According to vdW-DF2, ZrPt2S2Se4 [P3m1] has a volume of 24.9 Å³/atom.

According to HSE, rhombohedral ScSb3Se6 [R-3m] has a calculated band gap of 0.36 eV.

According to PET-OMat-S (machine-learned potential), tetragonal Mo4Zr [I4/m] has a volume of 16.8 Å³/atom.

According to GGA-PBEsol, tetragonal BaAuZn2Ga [I4mm] has an elastic constant C33 of 85.50 GPa, an elastic constant C44 of 24.04 GPa, a Poisson's ratio (Hill average) of 0.384, a longitudinal speed of sound in a polycrystal of 3.188 km/s, a transverse speed of sound in a polycrystal of 1.384 km/s and an elastic Debye temperature of 167.3 K.

At the optB88-vdW level, tetragonal CaCu6As2 [P4/mmm] shows a density of states within about 0.2 eV of the Fermi level of 0.310 states/eV per atom.

At the HSE level, rhombohedral CsIrS2 [R3m] shows a lowest optical phonon at the zone centre (negative if imaginary) of 64.15 cm⁻¹.

According to PBEsol+SOC, hexagonal HoFe3Cu2 [P6/mmm] has a magnetic moment of 1.56 μB/atom.

According to GGA-PBEsol, tetragonal Ir6InAl [P4/mmm] has a bulk modulus of 291 GPa.

According to HSE, chalcopyrite silver gallium sulfide has a calculated smallest direct gap of 2.273 eV and a hole mass (harmonic mean over directions) of 0.564 m_e. As measured, it has a band gap of 2.7 eV (77 K, photoluminescence excitation).

At the GGA-PBEsol level, monoclinic In5GaAs2Sb4 [Cm] (+1% biaxial strain parallel to (010), zero out-of-plane strain) shows an energy relative to the unstrained cell of 2.098 meV/atom and a mean in-plane stress, positive in tension of 1.080 GPa.

According to r2SCAN+rVV10, tetragonal SrPtSn2Ge [I4mm] has a volume of 23.9 Å³/atom.

According to GGA-PBEsol, orthorhombic VIrRhCo [Pmmm] has a formation energy of -0.37 eV/atom.

According to SCAN+rVV10, cubic PdSi (palladium monosilicide) [Pm-3m] has a density of states within about 0.2 eV of the Fermi level of 0.289 states/eV per atom, a mean Fermi velocity of 10.40 10⁵ m/s and an energy relative to the Pnma structure of 313.6 meV/atom.

At the r²SCAN level, monoclinic Ge2Bi2Te5 [Cm] shows a formation energy of -0.10 eV/atom. Measurements on Ge2Bi2Te5 (P-3m1) find a formation enthalpy of -210 kJ/mol, or -0.2418 eV/atom (powder, 298 K, EMF of concentration cells).

According to WC, monoclinic BaSr3Au4Pb4 [C2/m] (constrained to the BaSr3Au4Sn4 lattice) has a density of states within about 0.4 eV of the Fermi level of 0.543 states/eV per atom.

According to GW (G0W0@r2SCAN), cubic Na3SF [Pm-3m] has a calculated band gap of 4.97 eV.

At the r²SCAN level, rhombohedral InGa6Sb5As2 [R3m] ((0001)-plane biaxial strain: +1.5%) shows a density of states within about 0.4 eV of the Fermi level of 0.049 states/eV per atom, an energy relative to the unstrained cell of 4.617 meV/atom and a mean in-plane stress, positive in tension of 1.784 GPa.

At the r²SCAN level, tetragonal Cr3Rh4 [I4/mmm] ((001)-plane biaxial strain: +1.5%) shows a lattice constant a of 2.678 Å, a lattice constant c of 25.38 Å, a density of 10.36 g/cm³, a mean distance to the nearest neighbour of 2.540 Å, a shortest distance from Rh to its first shell of neighbours of 2.533 Å and a longest distance from Rh to its first shell of neighbours of 2.803 Å.

According to PET-MAD-S 1.6 (machine-learned potential), cotunnite HfO2 [Pnma] (+2% uniaxial strain along [010]) has a volume of 10.0 Å³/atom. Experimentally, unstrained HfO2 (P21/c) has a volume of 11.53 Å³/atom (diffraction).

At the MACE-MPA-0 (machine-learned potential) level, tetragonal MnPdP [P4/nmm] shows a bulk modulus of 104 GPa.

According to PET-OMat-S (machine-learned potential), stannite Cu2HgGeS4 [I-42m] ((100)-plane biaxial strain: +2%) has a volume of 20.7 Å³/atom. In the lab, unstrained Cu2HgGeS4 (I-42m) shows a volume of 19.84 Å³/atom (diffraction).

According to TPSS, trigonal MoSiGe [P3_212] (+1.5% biaxial strain parallel to (11-20), zero out-of-plane strain) (remark: doubtful: the gap is so narrow that the bands may be crossed or inverted) has a calculated band gap of 0.07 eV.

According to GGA-PBEsol, rhombohedral La3SO3 [R-3] has a formation energy of -3.13 eV/atom.

At the HSE level, orthorhombic Ta3NbW2Ru2 [Pmm2] shows a calculated band gap of 0.00 eV.